Calculated properties

tantalum pentoxide (C2/m), uniaxial ε_[100] = +2.4%, ε$_⊥$ = 0 by DD-r2SCANH -> calculated minimum direct energy gap 5.793 eV [observed: unstrained Ta2O5 (Amm2): band gap = 4.0 eV (powder, diffuse reflectance)]